Simulation summary

[LDA] Heusler Cu2InLu in Fm-3m, +2.25% shear strain between [110] and [001]: computed band gap = 0.00 eV
[LAK] ZrTi2Cd2Sn2 in Fmmm: computed band gap = 0.00 eV
[GW (G0W0@PBE)] TiSiO4 in F-43m: computed band gap = 7.08 eV
[PBE] calcium copper silicide (CaCu2Si2) in I4/mmm: computed band gap = 0.00 eV
[AM05] Ba-Al-Sn compound Ba3Al2Sn2 in Immm, +1.6% biaxial strain in the (001) plane: computed band gap = 0.00 eV
[HSE06] ordered Ge0.25Si0.75 in P3m1, +1% biaxial strain in the (10-10) plane: computed band gap = 0.89 eV
[HSE06@PBE] ordered In0.5Ga0.5N in Pmn2_1, -1% uniaxial strain along [010]: computed band gap = 1.32 eV [lab value: In0.5Ga0.5N (alloy, wurtzite, P63mc): band gap = 1.75 eV (film, 295 K, optical absorption)]
[HSE03] LiGePO5 in Pnma: computed band gap = 5.38 eV
[HSE03] ZnSe in I-4m2, on the lattice of MnSe: computed band gap = 1.84 eV [lab value: unstrained ZnSe (zincblende, F-43m): band gap = 2.67 eV]
[HSE06] lead tin selenide (Pb4SnSe5) in I4/mmm, -2% biaxial strain in the (001) plane: computed band gap = 0.27 eV
[PBE] Be-Hf-Co compound Be2HfCo in Fm-3m: computed band gap = 0.00 eV
[LDA] ordered MgSn0.5Si0.5N2 in Ama2: computed band gap = 1.07 eV
[HSE06] ilmenite-type O3SnZn, +3% biaxial strain in the (0001) plane, other dimensions held: computed band gap = 2.74 eV [lab value: unstrained O3SnZn (R-3): optical gap = 3.7 eV (at an unstated temperature, by optical absorption)]
[PBEsol] molybdenum tantalum sulfide (Mo3TaS8) in P-6m2: computed band gap = 0.00 eV
[PBEsol] Y2O3 in Pbcn, on the lattice of In2O3: computed band gap = 4.35 eV [lab value: unstrained Y2O3 (Ia-3): band gap = 5.6 eV (approximate value)]
[r2SCAN] MgZnIn4O8 in F-43m: computed band gap = 2.21 eV